DFT results

* CrWCl6 [P2/m]: r2SCAN+U+rVV10 average volume per atom 23.4 A^3/atom
* SrGeBr4 [P2/m]: r2SCAN+rVV10 net magnetic moment μ 0.00 μB per atom
* AgAuIn2Te4 [P-42m]: r2SCAN+rVV10 shear modulus 10 GPa, Young's modulus 26 GPa
* K2GeH6 [Fm-3m]: r²SCAN average volume per atom 13.5 A^3/atom
* MgF2 [R-3]: r2SCAN+U heat of formation -3.72 eV per atom [observed: MgF2 (P42/mnm): formation enthalpy -3.884 eV/atom (298 K, experimental value from the JANAF tables)]
* Sr2CrRuO6 [P4/mbm]: r²SCAN net magnetic moment μ 0.00 μB per atom
* Pt2SCl2 [I-4m2], no spin: GGA-PBE crystal density 6.76 g/cm3, cohesive energy Ec 3.88 eV per atom
* LuPt2Si [Pnma]: r²SCAN average volume per atom 16.8 A^3/atom
* LaMnO3 [Pnma]: r2SCAN+U crystal density 6.62 g/cm3, density of states at the Fermi level 0.09 per eV per atom [observed: density 6600 kg/m³ (298 K, from lattice constants)]
* Ni2PdP [Cmcm]: r²SCAN shear modulus 68 GPa, Young's modulus 183 GPa
* KSb4F13 [I4/m]: r2SCAN+rVV10 net magnetic moment μ 0.00 μB per atom
* Ba2Cd [I4/mmm]: r²SCAN heat of formation -0.26 eV per atom